CuTlO2 [P6_3/mmc, #194] by PBEsol (remark: doubtful) => density of states within about 0.2 eV of the Fermi level 0.280 states/eV per atom
NiSb3 [Im-3] by PBE => lattice constant a 9.255 Å, density 7.104 g/cm³, mean distance to the nearest neighbour 2.590 Å, shortest distance from Ni to its first shell of neighbours 2.590 Å, longest distance from Ni to its first shell of neighbours 2.590 Å
hafnia (HfO2) [Pca2_1, #29], +1.6% [010] uniaxial strain by PBEsol => lattice constant a 5.179 Å, lattice constant b 5.078 Å, lattice constant c 5.002 Å, density 10.63 g/cm³, mean distance to the nearest neighbour 2.064 Å, shortest distance from Hf to its first shell of neighbours 2.038 Å [lab value: unstrained HfO2 (tetragonal, P42/nmc): density 10010 kg/m³]
HfWSi4 [C2/m, #12] by r²SCAN => density of states within about 0.2 eV of the Fermi level 0.267 states/eV per atom
Ti3MoCo2 [Fmm2, #42], +1% [100] uniaxial strain by PBE => lattice constant a 5.001 Å, lattice constant b 8.568 Å, lattice constant c 8.085 Å, density 6.853 g/cm³, mean distance to the nearest neighbour 2.517 Å, shortest distance from Mo to its first shell of neighbours 2.577 Å
2H beta-CuCNS by PBEsol => lowest optical phonon at the zone centre (negative if imaginary) 17.70 cm⁻¹
cubic perovskite calcium titanate by rSCAN (remark: doubtful) => hole mass (harmonic mean over directions) 1.147 m_e
Cd2ZnSTe2 [P3m1, #156] by Stillinger-Weber (force field) => shear modulus (Hill average) 21.88 GPa, Young's modulus (Hill average) 57.51 GPa, elastic constant C11 78.36 GPa, elastic constant C12 37.95 GPa, elastic constant C13 34.87 GPa, elastic constant C33 93.83 GPa
ordered KTa0.5Nb0.5O3 [R3m, #160] by PBEsol => formation energy -2.70 eV/atom
PtReS4 [P2/m, #10], at 4 GPa by rev-vdW-DF2 => longest distance from Re to its first shell of neighbours 2.389 Å, change in volume -6.403 %
ordered Ga0.8Al0.2Sb [I-4, #82] by r²SCAN+D3(BJ) (remark: doubtful: it includes the strain energy of another functional's geometry) => formation energy -0.21 eV/atom
ordered Hf0.25Zr0.75S2 [Amm2, #38] by rSCAN => hole mass (harmonic mean over directions) 0.424 m_e
Ca2TiVO6 [P4/mmm], at 3 GPa by PBEsol => volume 10.8 Å³/atom
HfNbN2 [P-6m2] by PBE (remark: without LO-TO splitting) => highest zone-center phonon 623 cm-1
monoclinic sodium carbonate by PBEsol+D3(BJ) => volume 10.9 Å³/atom [lab value: volume 11.52 Å³/atom (diffraction)]
tungsten disulfide (WS2), 2D sheet, +4.5% uniaxial strain along the shortest lattice vector, other dimensions fixed by WC => ionization potential 5.66 eV